Crystal, Symmetry, Functional, Result, experiment
hexagonal ScC6As, "P63mc, No. 186", DFT-r2SCAN, bulk modulus K 22 GPa, -
tetragonal Ba2TaO4, "P4/mmm, No. 123", DFT-r2SCAN, G-modulus 65 GPa; Young's modulus E 168 GPa, -
tetragonal perovskite PbTiO3, -, r2SCAN+rVV10, mean atomic volume 12.7 Å³ per atom, "volume 12.67 Å³/atom (158 K, diffraction)"
cubic K8TaMo7O24, "Pm-3m, No. 221", DFT-r2SCAN, net spin moment 0.00 Bohr magnetons per atom, -